Q: What does r²SCAN+rVV10 give for orthorhombic BaMgP2 (001) in Pnma, orthorhombic (remark: may be polar)?
A: The surface energy is 0.85 J/m2.

Task: estimate the r²SCAN+U result for rhombohedral lanthanum orthochromite (11-20).
Answer: surface energy 1.51 J/m2

Q: What does r2SCAN give for hexagonal ThFe2 in P6_3/mmc, hexagonal?
A: The shear modulus is 46 GPa and the Young's modulus (Y) is 119 GPa.

Q: What does HSE06 give for orthorhombic CuMnTeO5F in Pna2_1, orthorhombic?
A: The heat of formation is -1.32 eV per atom.

Task: estimate the r2SCAN result for tetragonal Li3Be2(PO4)F4 in P-4, tetragonal.
Answer: magnetic moment 0.00 μB/atom

Q: What does r²SCAN+rVV10 give for trigonal FeAlSb in P3m1, trigonal?
A: The mass per unit volume is 6.25 g/cm³, the formation energy ΔEcp relative to the most competing phases is 220 meV per atom, the atomisation energy per atom is 3.79 eV per atom and the density of states at the Fermi level is 0.45 per eV per atom.

Task: estimate the the RPA on a reaction (on r²SCAN's orbitals) result for MnP-type cobalt monoarsenide (reaction: uptake_S).
Answer: energy released on reaction with solid S (RPA) 0.99 eV per S atom

Q: What does HSE06 give for BiMnSiO5 in C2/c?
A: The computed E_gap is 3.73 eV.

Task: estimate the HSE06 result for NaFeCr4S8 in F-43m.
Answer: maximum local magnetic moment 3.84 μ_B, magnetic polarization J 0.31 T and ferromagnetic stabilization energy relative to the lowest competing magnetic order -51 meV per magnetic atom

Task: estimate the r²SCAN+rVV10 result for SiTe3 in P21/c.
Answer: mean atomic volume 34.7 Å³ per atom

Task: estimate the r²SCAN+rVV10 result for cubic SrAuSb in F-43m, cubic.
Answer: mean atomic volume 28.2 Å³ per atom
In experiments on SrAuSb (P63/mmc), the volume is 27.40 Å³/atom (diffraction).

Task: estimate the r2SCAN result for the (10-17) surface of Li3In3Bi2 in R-3m.
Answer: surface energy 0.39 J/m2

Q: What does r²SCAN+U give for rhombohedral Ni3BIO8 in R-3m, rhombohedral?
A: The magnetic moment is 0.00 μB/atom.

Task: estimate the r²SCAN+U+rVV10 result for orthorhombic Pb3TiO4 in Pnma, orthorhombic.
Answer: magnetic moment 0.00 μB/atom

Q: What does r2SCAN give for tetragonal KBaMn4Cu2As5 in I4mm, tetragonal?
A: The mean atomic volume is 21.6 Å³ per atom.

Task: estimate the r2SCAN result for rhombohedral TiMo4Fe3 in R-3m, rhombohedral.
Answer: maximum local magnetic moment 2.53 μ_B, magnetic polarization J 0.56 T, abs(P(EF)) 26 % and ferromagnetic stabilization energy relative to the lowest competing magnetic order 28 meV per magnetic atom